Crystal	Space group	System	Theory	Remark	Result	experiment
trigonal ordered W<sub>0.5</sub>Mo<sub>0.5</sub>S<sub>1.25</sub>Se<sub>0.75</sub>	P3m1	-	PBE+D3(BJ)	-	computed width of the largest electronic gap close to E<sub>F</sub> 0.577 eV; computed gap between the highest occupied and lowest unoccupied levels 0.577 eV	-
4H(b)-TaSe<sub>2</sub>	-	-	rev-vdW-DF2	-	volume 21.7 A^3/atom	volume = 21.67 Å³/atom (diffraction)
PdPtTe2	P-3m1	(11-20) surface, 10.5 Å film	DFT (PBEsol)	-	work function Φ 4.66 eV	-
monoclinic Si<sub>5</sub>C	C2/m	neutral missing Si atom (V<sub>Si</sub>) (site 3 of 5), 24 atoms per supercell	GFN1-xTB (tight binding)	-	density of electronic states g(E) within roughly 0.4 eV on either side of the Fermi level 0.370 states/eV per atom	-
rock-salt SnSe	-	(110) face, 4.2-Å-thick slab	SCAN	-	conduction band minimum below the vacuum level 3.57 eV	SnSe (orthorhombic (GeS-type, Pnma)): electron affinity = 4.03 eV ((100) face, photoemission plus optical absorption)
orthorhombic B<sub>3</sub>P<sub>2</sub>N	Cmcm	two-dimensional crystal, 1 monolayer	DFT (LDA)	-	cleavage energy 0.21 J m⁻²	-
1T-SnS<sub>2</sub>	-	two-dimensional crystal, 5L	r2SCAN+D3(BJ)-ATM	-	conduction band minimum below the vacuum level 5.17 eV	SnS2 (P-3m1): electron affinity = 4.16 eV (single crystal, 300 K, slight surface contamination, possible band bending, XPS and IPES)
Si-XII	-	neutral single vacancy (V<sub>Si</sub>) (site 1 of 2), pure-element reservoirs, 32-atom supercell	DFT (PBEsol)	doubtful: it includes the strain energy of another functional's geometry	E<sub>form</sub> 2.57 eV	-